HSE12 gives VPd (Pmma) (-0.75% uniaxial strain along [100]) a volume per atom of 13.7 A^3/atom.

DFT-PBEsol gives TiNbNi8Ga2 (P-1) a volume per atom of 11.8 A^3/atom.

DFT-HSE06 predicts that Cu2Se (P43212) (remark: doubtful: it relaxed to a cell whose proportions differ from the given one's by over 8%) has a volume per atom of 17.1 A^3/atom. As measured, Cu2Se (F-43m) has a volume of 16.60 Å³/atom (diffraction).

DFT-PBEsol predicts that CsCl-type CaTe (at 1.5 GPa) has a volume per atom of 28.0 A^3/atom. Measurements on CaTe (Fm-3m) at ambient pressure find a volume of 31.93 Å³/atom (diffraction).

AM05 predicts that BaSrCa4La2Ni2 (I4/mmm) has a volume per atom of 34.4 A^3/atom.

DFT-HSE06 gives AlGa3P3As (R3m) a volume per atom of 21.0 A^3/atom.

DFT (LDA) predicts that TiV2SiC4 (Pmm2) has a volume per atom of 11.1 A^3/atom.

DFT-HSE06 predicts that Ga3B4P7 (I-4m2) (at 6 GPa) has a volume per atom of 14.4 A^3/atom.

DFT-PBEsol gives La2CuAl7 (P4mm) a volume per atom of 19.9 A^3/atom.

SCAN predicts that TiVMoPt (F-43m) has a volume per atom of 14.5 A^3/atom.

DFT-r2SCAN predicts that SrCaGe2Se4 (P2/m) (+1.2% biaxial strain in the (001) plane) has a volume per atom of 26.1 A^3/atom.

DFT-HSE06 predicts that YAu2In (I4/mmm) has a volume per atom of 21.0 A^3/atom. Experimentally, YAu2In (Fm-3m) has a volume of 20.58 Å³/atom (diffraction).

SevenNet-0 (machine-learned potential) gives Fe2Co3Pt (P4mm) (remark: doubtful: it relaxed to a cell whose proportions differ from the given one's by over 8%) a volume per atom of 11.7 A^3/atom.

DFT-r2SCAN predicts that HfPd3 (Pm-3m) has a volume per atom of 15.8 A^3/atom. Experimentally, HfPd3 (P63/mmc) has a volume of 15.57 Å³/atom (diffraction).

DFT-HSE06 gives BaPdCuGa (R3m) (-1.5% biaxial strain in the (0001) plane) a volume per atom of 23.2 A^3/atom.

optB86b-vdW gives HfPdZn2 (F-43m) a volume per atom of 15.8 A^3/atom.

EAM (force field) predicts that ZrAu2Al (Fm-3m) has a volume per atom of 19.4 A^3/atom.

SevenNet-l3i5 (machine-learned potential) gives Sr2Au2Sn (C2/m) a volume per atom of 28.5 A^3/atom.

r²SCAN+rVV10 gives HfPbO4 (I41md) a volume per atom of 13.2 A^3/atom.

PET-OMAD-S (machine-learned potential) predicts that TiSiC2 (P63mc) has a volume per atom of 11.6 A^3/atom.

DFT (LDA) predicts that GaS (R-3m) has a volume per atom of 20.7 A^3/atom. As measured, GaS (P63/mmc) has a volume of 21.57 Å³/atom (diffraction).

DFT-r2SCAN gives Al2NP (P3m1) (at 4.5 GPa) a volume per atom of 14.4 A^3/atom.

DFT-r2SCAN predicts that BaSnSeO6 (P312) has a volume per atom of 14.9 A^3/atom.

PET-MAD-S 1.6 (machine-learned potential) predicts that TaMoCN (P-3m1) has a volume per atom of 10.9 A^3/atom.

DFT-HSE06 gives Pt2IrGe (Fmmm) a volume per atom of 14.8 A^3/atom.

PET-OMat-S (machine-learned potential) predicts that RbScGeBr5Cl (P1) has a volume per atom of 37.0 A^3/atom.

DFT-r2SCAN predicts that MnAl2Pd9 (P-3m1) has a volume per atom of 14.6 A^3/atom.

PET-OMat-S (machine-learned potential) gives RuAl5 (P-3m1) a volume per atom of 15.8 A^3/atom.

DFT-r2SCAN gives Mg2PdH4 (I4/mmm) a volume per atom of 9.1 A^3/atom.

r²SCAN+rVV10 predicts that YHBrI (P63mc) has a volume per atom of 24.3 A^3/atom.

DFT-PBEsol gives LaAl2Si2 (P-3m1) (+1% biaxial strain in the (0001) plane) a volume per atom of 21.5 A^3/atom.

CAM-B3LYP predicts that Ge3Si2 (R-3m) (+3% biaxial strain in the (0001) plane) has a volume per atom of 22.7 A^3/atom.